DFT results

[DFT-PBEsol] niobium monohydride (NbH) [No. 139], -1.5% (001) biaxial strain: near-Fermi-level density of states (DOS, window half-width ≈ 0.2 eV) = 0.552 states/eV per atom, mean Fermi speed = 4.756 10⁵ m/s, E_strained − E_unstrained = 2.458 meV atom⁻¹, average in-plane stress (tensile positive) = -1.971 GPa
[DFT (LDA)] MnTe [P63/mmc] (remark: not the ground state): near-Fermi-level density of states (DOS, window half-width ≈ 0.2 eV) = 1.268 states/eV per atom, mean Fermi speed = 2.741 10⁵ m/s, spin polarisation in the vicinity of the Fermi level = -48.31 %, maximum local spin moment = 3.161 Bohr magnetons; vs measured: ordered moment = 4.62 μB (for Mn, at 2 K, by neutron diffraction, on a single crystal)
[DFT-PBEsol] Ni7Au [No. 225], +3% shear, axes [110] and [001]: near-Fermi-level density of states (DOS, window half-width ≈ 0.2 eV) = 1.673 states/eV per atom, spin polarisation in the vicinity of the Fermi level = -80.30 %, maximum local spin moment = 0.702 Bohr magnetons, E_strained − E_unstrained = 4.041 meV atom⁻¹, shear stress τ = 3.866 GPa
[vdW-DF-cx] ReNb [No. 221], under 4 GPa: near-Fermi-level density of states (DOS, window half-width ≈ 0.2 eV) = 0.288 states/eV per atom, mean Fermi speed = 8.107 10⁵ m/s
[DFT-PBEsol] Ru2CoNi [No. 166], -1.2% (11-20) biaxial strain: near-Fermi-level density of states (DOS, window half-width ≈ 0.2 eV) = 1.272 states/eV per atom, mean Fermi speed = 3.562 10⁵ m/s, spin polarisation in the vicinity of the Fermi level = -2.85 %, maximum local spin moment = 0.922 Bohr magnetons, E_strained − E_unstrained = 6.553 meV atom⁻¹, average in-plane stress (tensile positive) = -7.113 GPa
[DFT-r2SCAN] TiTa2Nb2Ru5 [No. 123], under 5 GPa: near-Fermi-level density of states (DOS, window half-width ≈ 0.2 eV) = 0.819 states/eV per atom
[DFT (LDA)] GeGa2Te4 [R-3m]: near-Fermi-level density of states (DOS, window half-width ≈ 0.2 eV) = 0.367 states/eV per atom
[DFT (LDA)] Co2AlPb2 [P-3m1], +2% biaxial strain in the (0001) plane, other dimensions held: near-Fermi-level density of states (DOS, window half-width ≈ 0.2 eV) = 0.872 states/eV per atom, E_strained − E_unstrained = 9.267 meV atom⁻¹, average in-plane stress (tensile positive) = 4.146 GPa